monoclinic titanium orthosilicate (TiSiO$_{4}$) (P2, No. 3) / optB88-vdW / calculated energy band gap 3.63 eV
monoclinic ordered Cd$_{0.5}$Zn$_{0.5}$S$_{0.125}$Te$_{0.875}$ (Cm, No. 8) / Stillinger-Weber (force field) / volume per atom 29.8 Å^3/atom
trigonal Ge$_{2}$Y$_{2}$Te$_{5}$ (P$\bar{3}$m1, No. 164) / rVV10 / hole conductivity effective mass (directional harmonic mean) 1.236 m₀
monoclinic ordered NiPtGe$_{0.5}$Si$_{1.5}$ (Pm, No. 6), +0.8% strain applied along the [010] axis / GGA-PBE / volume per atom 14.3 Å^3/atom
Cs2Au2Br5Cl (Fmm2), (001) in-plane biaxial strain of +1.5% / PET-OMat-S (machine-learned potential) / volume per atom 37.8 Å^3/atom
hexagonal sodium peroxide (NaO) (P6$_{3}$/mmc, No. 194) / AM05 / relative energy E$_{rel}$ (reference: P$\bar{6}$2m structure) 625.4 meV atom⁻¹
monoclinic CrOsO$_{5}$ (C2/c, No. 15) / PBE+U / ΔH$_{f}$ -1.58 eV per atom
tetragonal TlScF$_{4}$ (P4/mmm, No. 123), +3% strain applied along the [001] axis / GGA-PBEsol / avg. transverse strain ε$_{T}$ -0.191 %
rhombohedral ordered Sn$_{0.2}$Si$_{0.8}$C (R3m, No. 160), -0.8% strain applied along the [1$\bar{1}$00] axis / GGA-PBEsol / volume per atom 11.3 Å^3/atom
rhombohedral SrSc$_{2}$HfO$_{6}$ (R32, No. 155) / r²SCAN / calculated energy band gap 3.54 eV
tetragonal Na$_{5}$SrCaP$_{3}$ (I$\bar{4}$m2, No. 119) / PET-OMat-S+D3(BJ) (machine-learned potential) / c$_{44}$ 20.37 GPa / Poisson's ratio (Hill) 0.225 / speed of sound (longitudinal, polycrystalline) 4.931 km s⁻¹ / transverse elastic wave velocity in the polycrystal 2.937 km s⁻¹ / θ$_{D}$ from the mean sound velocity 333.4 K
hexagonal Ta$_{5}$NbN$_{6}$ (P$\bar{6}$2m, No. 189) / SevenNet-l3i5 (machine-learned potential) / ΔH$_{f}$ -1.19 eV per atom
tetragonal Mn$_{6}$InSnC$_{2}$ (P4/mmm, No. 123) / WC / D(E) averaged from about 0.2 eV below to about 0.2 eV above E$_{F}$ 0.768 states/eV per atom / spin polarization ratio near the Fermi energy -40.58 % / largest single-site spin moment (m$_{max}$) 1.222 μB
Ge3Sn3N8 (P-6) / GGA-PBEsol / mass density 5.733 g/cc / average distance from each atom to its closest neighbor 1.897 Å / unit-cell parameter a 8.412 Å / cell parameter along the c axis 3.243 Å / ⟨d$_{NN}$⟩ (Sn site, 4-fold coordination) 2.028 Å
WMo3N4 (P63mc), -2% biaxial strain in the (0001) plane / GGA-PBEsol / D(E) averaged from about 0.4 eV below to about 0.4 eV above E$_{F}$ 0.420 states/eV per atom / strain energy 16.95 meV atom⁻¹ / average in-plane normal stress (+ tensile, − compressive) -14.61 GPa
rhombohedral Sb$_{2}$Al$_{3}$P$_{2}$As$_{3}$ (R3m, No. 160) / GGA-PBE / volume per atom 26.7 Å^3/atom
PtPdNi2 (Pmmm) / GGA-PBE / unit-cell parameter a 2.714 Å / lattice parameter b 3.622 Å / cell parameter along the c axis 5.421 Å / mass density 13.05 g/cc / average distance from each atom to its closest neighbor 2.632 Å
hexagonal TaW$_{2}$N$_{3}$ (P$\bar{6}$m2, No. 187) / GGA-PBEsol / D(E) averaged from about 0.2 eV below to about 0.2 eV above E$_{F}$ 0.417 states/eV per atom
monoclinic Li$_{2}$CuTeS$_{3}$I (Cm, No. 8), under biaxial strain of +2% in the (010) plane / GGA-PBE / unit-cell parameter a 8.961 Å / lattice parameter b 7.553 Å / mass density 3.557 g/cc / average distance from each atom to its closest neighbor 2.429 Å / shortest center-to-vertex distance in the Li coordination polyhedron 2.538 Å
cubic tungsten trioxide, -1% strain applied along the [110] axis / r²SCAN / wavenumber of the lowest-lying optical phonon at the Brillouin zone centre (negative if imaginary) -281.1 cm⁻¹
wurtzite beryllium selenide / GGA-PBEsol (remark: without LO-TO splitting) / highest phonon wavenumber at q = 0 (without LO–TO splitting) 563 cm⁻¹; vs observed: BeSe (F-43m): highest zone-centre phonon 501 cm⁻¹ (film, Raman scattering)
tetragonal MoGePt (I4mm, No. 107) / GGA-PBE / ΔH$_{f}$ -0.04 eV per atom
trigonal lanthanum silver oxysulfide (LaAgOS) (P3m1, No. 156) / GGA-PBEsol / unit-cell parameter a 4.133 Å / cell parameter along the c axis 5.781 Å / mass density 5.726 g/cc / average distance from each atom to its closest neighbor 2.392 Å / shortest center-to-vertex distance in the La coordination polyhedron 2.386 Å / longest La–X distance (X = first-shell neighbor) 2.386 Å; vs observed: LaAgOS (P4/nmm): density 6.3 g/cm³ (directly measured, not from X-ray cell, measured density)
trigonal MoMnP$_{2}$ (P$\bar{3}$m1, No. 164) / SCAN (remark: doubtful: it includes the strain energy of another functional's geometry) / ΔH$_{f}$ -0.55 eV per atom
ordered AlTe$_{0.25}$Se$_{0.5}$S$_{0.25}$, nanosheet, biaxial strain ε$_{∥}$ = +1.5% / LDA / strain energy 3.588 meV atom⁻¹ / mean in-plane 2D stress (positive = tensile) 1.310 N/m
cubic cesium magnesium fluoride (CsMgF$_{3}$) (Pm$\bar{3}$m, No. 221) / WC / Poisson's ratio (Hill) 0.256 / speed of sound (longitudinal, polycrystalline) 5.046 km s⁻¹ / transverse elastic wave velocity in the polycrystal 2.889 km s⁻¹ / θ$_{D}$ from the mean sound velocity 390.1 K
orthorhombic CrGe$_{2}$S$_{3}$ (Immm, No. 71), -1.2% strain applied along the [001] axis / SevenNet-l3i5 (machine-learned potential) (remark: doubtful: it relaxed to a cell whose proportions differ from the given one's by over 8%) / volume per atom 18.4 Å^3/atom
monoclinic CoAuSe$_{4}$ (P2$_{1}$/c, No. 14), (001) in-plane biaxial strain of +2%, no out-of-plane cell relaxation / GGA-PBE / calculated energy band gap 0.00 eV
monoclinic AlB$_{3}$N$_{4}$ (Pm, No. 6), shear strain of +1.8% between the [100] and [010] directions / GGA-PBEsol / strain energy 1.590 meV atom⁻¹ / shear stress component 3.750 GPa
Tl8C4Te2SeS (R3m), +2% biaxial strain in the (11-20) plane, other dimensions held / GGA-PBEsol (remark: doubtful) / strain energy 6.194 meV atom⁻¹
orthorhombic WPtS$_{2}$Se$_{2}$ (Imm2, No. 44) / MACE-MPA-0 (machine-learned potential) / volume per atom 21.9 Å^3/atom
vacancy-ordered double perovskite cesium tellurium iodide, shear strain of +2.4% between the [110] and [001] directions / GGA-PBEsol / average high-frequency dielectric constant 5.945 / mean long-wavelength refractive index 2.438